Relaxed structures from a DFT study of interstitial Ar in Pb2ZrTiO6 (R3m)

They can include metastable forms and reference structures, such as a clean host or a free molecule. Learned potentials proposed many of the starting structures, and made any amorphous part.

A periodic cell (ArO36Pb12Ti6Zr6, charge -1, net moment 1 μB), relaxed in HSE06 with forces of up to 0.11 eV/Å left:
61
Lattice="5.7339 -6.621 -4.7477 -2.867 8.2762 -4.7477 5.7339 6.621 4.7477" pbc="T T T"
O 3.145 0.057 -7.697
O 4.165 2.624 -7.624
Ar 1.284 4.087 -6.421
Ti 2.855 1.572 -6.326
O 4.467 0.876 -5.375
O 4.289 5.857 -5.368
O 5.7 -1.668 -5.284
O 7.143 5.949 -5.193
O 1.426 6.211 -4.982
O 3.171 3.163 -4.889
Pb 5.451 3.208 -4.938
Zr 5.582 0.011 -3.94
Zr 8.477 4.943 -3.901
Zr 2.844 5.001 -3.923
O 7.087 8.627 -3.149
Pb 6.291 -2.999 -2.966
O 7.239 -0.823 -2.986
O 5.76 1.792 -2.953
O 4.235 -0.922 -2.788
O 1.421 4.11 -2.811
O 3.056 6.757 -2.82
O 1.489 8.989 -2.844
O 4.241 9.155 -2.791
Pb 2.692 1.978 -2.651
O 4.388 4.204 -2.727
O 7.104 4.202 -2.741
Pb 8.248 1.587 -2.581
Pb -0.162 6.421 -2.578
Pb 5.67 6.715 -2.454
Ti 2.741 8.246 -1.575
Ti 8.701 -1.645 -1.504
Ti -0.054 3.29 -1.454
Ti 5.649 3.358 -1.513
Ti 2.862 -1.473 -1.44
O 8.457 0.042 -0.709
O 7.15 2.418 -0.709
O 4.325 2.476 -0.551
O 4.396 12.339 -0.636
O 2.743 0.056 -0.503
O 1.425 2.598 -0.486
O 1.526 7.377 -0.544
O 4.286 7.405 -0.487
O 7.141 7.432 -0.532
O 2.873 9.881 -0.485
O 10.098 2.511 -0.44
O 5.811 4.874 -0.383
Pb 8.444 4.868 -0.182
Pb 2.953 5.223 -0.157
Pb 5.686 -0.142 -0.146
Pb 0.021 0.004 -0.053
Pb 5.212 9.63 0.104
Zr 8.541 1.58 0.732
Zr 2.925 1.675 0.835
Zr 5.778 6.583 0.93
O 8.192 3.471 1.515
O 2.861 3.429 1.91
O 4.213 5.748 1.898
O 7.263 5.844 1.983
O 5.779 8.352 2
O 4.343 10.74 1.954
Pb 6.01 3.28 2.197
